Simulation summary

When Te2Se [P63mc] is calculated with BEEF-vdW, the calculated band gap is 0.46 eV. We ran GW (G₀W₀@HSE06) on BeCN2 [I-4m2] (at 10 GPa) and found that its calculated band gap is 6.42 eV. When ScRhCuMg intermetallic [F-43m] is calculated with DFT-HSE06, the calculated band gap is 0.00 eV. We ran TM on Y2ZrInN [P4/mmm] and found that its calculated band gap is 0.00 eV. When BaSrPBr [R3m] is calculated with PBEsol+D3(BJ), the calculated band gap is 1.34 eV. When HfNbC2 (hafnium niobium carbide) [R-3m] (+2% biaxial strain in the (11-20) plane) is calculated with MGGAC, the calculated band gap is 0.00 eV. When NaTaOCl4 [C2] (-0.8% biaxial strain in the (100) plane) is calculated with HSE06+D3(BJ), the calculated band gap is 4.03 eV. When BaCu2HfS4 (barium copper hafnium sulfide) [I222] (-2.4% uniaxial strain along [100]) is calculated with AM05, the calculated band gap is 1.36 eV. When Ba2LaSbO6 [Fm-3m] (on the lattice of Ba2HoSbO6) is calculated with DFT-PBEsol (remark: doubtful), the calculated band gap is 4.44 eV. We ran SCAN on half-Heusler ZrIrAs and found that its calculated band gap is 0.48 eV. We ran DFT (LDA) on NbMoSe3Te [P3m1] (-3% biaxial strain in the (0001) plane, other dimensions held) and found that its calculated band gap is 0.00 eV. When HfTiGe2C4 [P3m1] (on the lattice of HfTiSi2C4) is calculated with DFT-r2SCAN, the calculated band gap is 1.45 eV. When Ag4InSn3Sb4 (silver indium tin antimonide) [Pm] is calculated with optB88-vdW, the calculated band gap is 0.00 eV. We ran DFT-HSE06 on NbNiAg [P63/mmc] and found that its calculated band gap is 0.00 eV. When Ba2FeSbO6 [Fm-3m] is calculated with DFT-HSE06 (remark: not the ground state), the calculated band gap is 2.95 eV. We ran DFT-HSE06 on Ba4ClF7 [Pm] and found that its calculated band gap is 7.48 eV. We ran MVS on NaLiAg2HfS4 [P-42m] (-1% biaxial strain in the (001) plane) and found that its calculated band gap is 2.58 eV. When Sc2LaBiO6 (scandium lanthanum bismuth oxide) [Cc] is calculated with DFT-HSE06, the calculated band gap is 4.50 eV. We ran DFT-HSE06 on FeRu3Cu2Al6 intermetallic [I4mm] and found that its calculated band gap is 0.00 eV. We ran DFT-HSE06 on Al3Ge (aluminum germanide) [Fm-3m] and found that its calculated band gap is 0.00 eV. When AlRhF6 (aluminum rhodium fluoride) [R-3] is calculated with B3PW91, the calculated band gap is 4.53 eV. We ran rMGGAC on ordered Na0.5Li1.5S [P-4m2] and found that its calculated band gap is 4.36 eV. In the lab, SiC (F-43m) shows a band gap of 2.2 eV (β (cubic, diamond-type)). When 3C-SiC is calculated with DFT-HSE06, the calculated band gap is 2.23 eV. We ran HSE12 on Cd3Hg3Se2Te3S [Cm] and found that its calculated band gap is 0.87 eV. We ran DFT-HSE06 on Mg2SSe [I-42d] and found that its calculated band gap is 3.96 eV. We ran vdW-DF3-opt2 on Al5PAs3Sb [R3m] and found that its calculated band gap is 0.51 eV. When AgHg2AlSe4 (silver mercury aluminum selenide) [I-42m] is calculated with evGW@r2SCAN, the calculated band gap is 0.96 eV. When InAlB2N4 [Pm] (-1.5% uniaxial strain along [001]) is calculated with revPBE0, the calculated band gap is 4.38 eV. When ZnGa2SnN4 [I-42m] (on the lattice of ZnGa2GeN4) is calculated with DFT-HSE06, the calculated band gap is 2.42 eV. When RbK2ReO4 [I-4] (at 15 GPa) is calculated with HISS, the calculated band gap is 4.49 eV. We ran r2SCAN+rVV10 on CrTiAs2 (chromium titanium arsenide) [P-3m1] and found that its calculated band gap is 0.00 eV. In experiments on unstrained Ba (Im-3m), the band gap is 0 eV (a metal, no gap). When Ba [Im-3m] (-3% biaxial strain in the (001) plane) is calculated with HSEsol, the calculated band gap is 0.00 eV.